Computed values

The Al_i defect in cubic Hf6ScN8 [Fm-3m] was studied in r2SCAN, where its Al binding energy (one added atom) equals 1.63 eV, its single-Al insertion potential equals 0.54 V, its relaxation volume of one Al interstitial equals 0.3 Å3 and its total magnetic moment of the cell with one extra Al atom relative to the pristine cell equals 0.00 μ_B.
Within r2SCAN, the (010) surface of Dy3Fe2Si3 [Cmcm] is found to have a meta-GGA (r2SCAN) adsorption energy for *F of -2.671 eV.
A (10-1)-oriented surface of monoclinic Pt3DySi2 [C2/m] was studied in r2SCAN, where its surface energy σ equals 1.52 J m⁻².
Within r²SCAN+U, cubic WZnBa2O6 [Fm-3m] is found to have a G of 62 GPa and a Young's modulus of 162 GPa.
Within r²SCAN+U, CaZn(CO3)2 [R-3] is found to have a bulk modulus B of 106 GPa.
Within r2SCAN, rhombohedral Hf4N3 [R-3m] is found to have a density ρ of 13.55 g cm⁻³, an E_coh of 7.38 eV per atom and a N(EF) of 0.292 per eV per atom.
The neutral Va_Ti defect in tetragonal VTiLiO4 [P4_322] was studied in r²SCAN+U, where its ΔM_tot per vacancy equals 0.00 μ_B.
Within DD-RSH-CAM with spin-orbit coupling, triclinic SrSi7As10 [P1] is found to have a calculated band gap of 1.22 eV.
Within r2SCAN, YCu6Al6 [Immm] is found to have a bulk modulus B of 124 GPa.
Within r²SCAN+rVV10, rhombohedral Ru3MoY2 [R-3m] is found to have a density ρ of 8.87 g cm⁻³, a decomposition energy (negative if stable) of -22 meV per atom, an E_coh of 6.07 eV per atom and a N(EF) of 0.66 per eV per atom.
Within r2SCAN, a (110)-oriented surface of cubic CdAg2Lu [Fm-3m] is found to have a WF of 3.83 eV.
Within vdW-DF3-opt2, 1T-Ta2CS2 [P-3m1] is found to have an exfoliation energy of 25.54 meV Å⁻².
rhombohedral Bi8Se3 [R-3m] was studied in r²SCAN+rVV10, where its density ρ equals 8.91 g cm⁻³, its decomposition energy (negative if stable) equals 7 meV per atom, its E_coh equals 2.78 eV per atom and its N(EF) equals 0.06 per eV per atom.
A (110)-oriented surface of orthorhombic Cu3BaO4 [Cmmm] (sites: 1) was studied in the study of adsorption in the RPA (on RPBE's orbitals and r²SCAN's structures), where its ΔE_H* (RPA) equals -1.29 eV.
A (111)-oriented surface of orthorhombic W3TiB4 [Pmm2] (slab: large) was studied in r2SCAN, where its meta-GGA (r2SCAN) adsorption energy for *O equals -1.552 eV.
Within r²SCAN+rVV10, tetragonal Ag2KTe2 [I4/mmm] is found to have a bulk modulus B of 29 GPa.
thoreaulite (Ta2SnO6) was studied in r2SCAN, where its V/N equals 13.0 Å3/atom. In experiments on Ta2SnO6 (Cc), the volume is 12.85 Å³/atom (diffraction).
The F_i defect in triclinic Pd2Ni13 [P-1] was studied in r2SCAN, where its F binding energy (one added atom) equals 0.76 eV, its relaxation volume of one F interstitial equals 14.5 Å3 and its total magnetic moment of the cell with one extra F atom relative to the pristine cell equals 0.73 μ_B.
orthorhombic ZnSrO2 [Pnma] was studied in NEVPT2, where its Co²⁺ ⁴T_1(F) absorption band energy equals 0.963 eV and its Co²⁺ ⁴T_1(P) band position equals 2.49 eV.
Within r2SCAN, tetragonal Nb5Sr2O9 [P4/mmm] is found to have a bulk modulus B of 198 GPa.
Within r2SCAN, the (001) surface of Nd5Rh8Sn15 [Pm] (remark: on the Sn side of (001), next to Rh) is found to have an activation barrier Ea for dissociative adsorption of H2(g) calculated with the r2SCAN functional of 0.242 eV, an EFS(H2 dissociation, adjacent fragments, r²SCAN) of 0.08 eV and an energy of the H2 dissociation transition state with the r2SCAN functional of 0.24 eV.
Within r²SCAN, quasi-harmonic to first order, orthorhombic Mg2BaO3 [Immm] is found to have an average linear CTE at room temperature (r2SCAN) of 11.4 ppm/K, a linear thermal expansivity α averaged from 300 K to 1000 K using the r2SCAN meta-GGA of 13.1 ppm/K, a r2SCAN Grüneisen parameter γ at room temperature of 1.54 and an isochoric temperature derivative of pressure at room temperature from r2SCAN of 3.85 MPa/K.
Within r2SCAN, orthorhombic PtLu [Pnma] is found to have a mean E_vac for a set of vacancies of 1.93 eV.
Within r2SCAN, cubic PbAgEr [F-43m] (remark: 4f moments left out) is found to have a magnetic moment of 0.00 Bohr magnetons per atom.